| formula | space group | system | expt. | method | result |
|---|---|---|---|---|---|
| cubic ruthenium diselenide | - | - | - | optB88-vdW | VRH shear modulus G 90.10 GPa; isotropic Young's modulus in the Voigt–Reuss–Hill (VRH) scheme 220.6 GPa; C11 294.7 GPa; C12 52.64 GPa; C44 73.84 GPa |
| In6AlSb7 | R3m | -0.75% uniaxial strain along [1-100] | - | r2SCAN | average volume per atom 34.3 Å³ per atom |
| Pb3Hg5S8 | P3m1 | - | - | PBEsol | ΔE$_{f}$ -0.21 eV per atom |
| SnPbSeTe | Pmm2 | +2.4% biaxial strain in the (001) plane | - | LAK | theoretical band gap E$_{g}$ 0.24 eV |
| Cd$_{2}$PbSSe$_{2}$ | Cm | - | - | LDA | lowest zone-center optical phonon frequency (negative if imaginary) 26.90 cm-1 |
| AsN$_{9}$ | R$\bar{3}$ | on the lattice of SbN9 | - | DSH | theoretical lowest direct band-gap energy E$_{dir}$ 6.081 eV |
| SrCaLa2Ag2Te6 | Pm | - | - | PBEsol | ΔE$_{f}$ -1.24 eV per atom |
| Al$_{5}$NbTi$_{6}$ | Cmmm | - | - | WC | average volume per atom 16.2 Å³ per atom |
| BiInNiPd | P4mm | - | - | HSE06 | density of states within about 0.2 eV of the Fermi energy 0.331 states/eV per atom; Fermi-surface average of v$_{F}$ 7.383 10⁵ m/s |
| Al$_{2}$ScBa$_{3}$O$_{9}$ | P$\bar{3}$m1 | - | - | r2SCAN | theoretical band gap E$_{g}$ 0.00 eV |
| Ni$_{6}$Pd$_{2}$Fe | C2/m | - | - | BEEF-vdW | density of states within about 0.2 eV of the Fermi energy 1.088 states/eV per atom; near-E$_{F}$ spin polarization -72.20 %; largest single-site spin moment (m$_{max}$) 2.930 μB |
| β-oxygen (O) | - | +2% biaxial strain in the (0001) plane | - | HSE06+D3 | largest single-site spin moment (m$_{max}$) 0.831 μB; energy relative to the unstrained structure -0.947 meV atom⁻¹; average in-plane stress (σ$_{xx}$ + σ$_{yy}$)/2 (tensile > 0) 0.139 GPa |
| Hg2CdO3 | Cmc21 | - | - | PBEsol | average volume per atom 17.1 Å³ per atom |
| SnNbSe$_{4}$ | - | 2D form, +1% biaxial strain in its plane | - | PBEsol | electron work function 5.43 eV |
| Al$_{3}$Pu | Pm$\bar{3}$m | - | - | HSE06 | average volume per atom 19.4 Å³ per atom |
| WSSe | P3m1 | +1.5% biaxial strain in the (0001) plane | WSSe (R3m): optical gap = 1.77 eV (film, 1 layer, 295 K, micro-photoluminescence peak) | rev-vdW-DF2 | theoretical band gap E$_{g}$ 0.33 eV |
| nitrosyl bromide | Pnma | - | - | vdW-DF3-opt2 | theoretical lowest direct band-gap energy E$_{dir}$ 1.256 eV |
| LaAg$_{2}$SbTe$_{3}$S | Pm | - | - | PBEsol | ΔE$_{f}$ -0.56 eV per atom |
| Co$_{3}$IrRu$_{3}$ | R3m | - | - | PBEsol | average volume per atom 12.4 Å³ per atom |
| AuAg2In4 | C2/m | - | - | mBEEF | density of states within about 0.2 eV of the Fermi energy 0.370 states/eV per atom |
| Be$_{2}$CdMgTe$_{4}$ | P3m1 | - | - | r2SCAN+D3(BJ) | theoretical lowest direct band-gap energy E$_{dir}$ 2.027 eV |
| Cu$_{2}$BeSiS$_{4}$ | Aem2 | - | - | HISS | theoretical band gap E$_{g}$ 3.09 eV |
| Al$_{8}$P$_{7}$As | Fmm2 | - | - | PBEsol+D3 | theoretical band gap E$_{g}$ 1.35 eV |
| Hf$_{3}$YN$_{4}$ | P6$_{3}$/mmc | - | - | PET-OMAD-S (machine-learned potential) | average volume per atom 12.0 Å³ per atom |